Calculated properties

Q: What does PET-OMat-S+D3(BJ) (machine-learned potential) give for CaMg2NSb (space group P4/mmm)?
A: The second-order elastic constant C44 is 53.46 GPa, the Hill-averaged Poisson ratio is 0.197, the longitudinal sound speed in the polycrystalline material is 6.083 km s⁻¹, the polycrystalline shear wave velocity is 3.736 km s⁻¹ and the Debye temperature Θ_D from the average sound velocity is 467.4 K.

Q: What does GGA-PBEsol give for IrPdCuGa (space group F-43m)?
A: The room-temperature resistivity is 5.0 micro-ohm cm.

Task: estimate the PBEsol+DMFT result for Mn2AlB2 MAB phase (+2% (001) biaxial strain).
Answer: largest long-lived d-shell local moment in the paramagnetic state 0.525 Bohr magnetons, largest instantaneous d-shell moment m_inst 1.897 Bohr magnetons and mass enhancement factor 1.677

Q: What does HSE12+SOC give for ordered Cd0.25Zn0.75Se (space group P-4m2)?
A: The minimum optical phonon frequency ω_min at the Γ point (imaginary modes negative) is 48.05 1/cm.

Task: estimate the PET-OMAD-S (machine-learned potential) result for Cu2InAlS4 (space group I-42m) (lattice fixed to that of Cu2GaAlS4) (remark: without LO-TO splitting).
Answer: top zone-centre optical mode 496 1/cm

Task: estimate the mBEEF result for NbPd2 (space group C2/m).
Answer: mean atomic volume 15.3 Å^3/atom

Q: What does r²SCAN give for ZnO (space group P6_3mc) (+1% biaxial strain parallel to (11-20), zero out-of-plane strain)?
A: The minimum optical phonon frequency ω_min at the Γ point (imaginary modes negative) is 30.87 1/cm.

Q: What does r²SCAN give for GaAl4P2As3 (space group I-4m2) (uniaxial strain ∥ [110]: -1.5%)?
A: The length of lattice vector a is 3.935 Å, the length of lattice vector c is 28.10 Å, the theoretical density is 3.545 g/cc, the nearest-neighbor distance averaged over all atoms is 2.412 Å, the shortest bond length from Ga to its first coordination sphere is 2.385 Å and the distance from gallium to the furthest atom in its first coordination sphere is 2.385 Å.

Task: estimate the r²SCAN result for NaBiSn2O6 (space group Imm2) (remark: without LO-TO splitting).
Answer: top zone-centre optical mode 737 1/cm

Task: estimate the PET-OMAD-S (machine-learned potential) result for CdIn2GeAs4 (space group I-42m).
Answer: B_0 56 GPa

Task: estimate the PET-OMAD-S (machine-learned potential) result for MgCd2Se3 (space group P3m1).
Answer: ΔH_f -0.78 eV per atom

Q: What does HSEsol+SOC give for beta-W?
A: The mean atomic volume is 15.8 Å^3/atom.
Experimentally, it has a volume of 16.42 Å³/atom (diffraction).

Q: What does r²SCAN give for Na2BeGeS4 (space group I-4)?
A: The static dielectric constant is 8.7.

Q: What does BEEF-vdW give for V3CN2 (space group Immm)?
A: The ΔH_f is -0.78 eV per atom.

Q: What does GGA-PBEsol give for CsRbHg2Bi2 (space group P4mm)?
A: The second-order elastic constant C33 is 21.47 GPa, the second-order elastic constant C44 is 4.36 GPa, the Hill-averaged Poisson ratio is 0.315, the longitudinal sound speed in the polycrystalline material is 1.757 km s⁻¹, the polycrystalline shear wave velocity is 0.913 km s⁻¹ and the Debye temperature Θ_D from the average sound velocity is 90.95 K.

Task: estimate the PET-OMat-S (machine-learned potential) result for ordered In0.25Ga0.75Sb (space group R3m).
Answer: mean atomic volume 31.7 Å^3/atom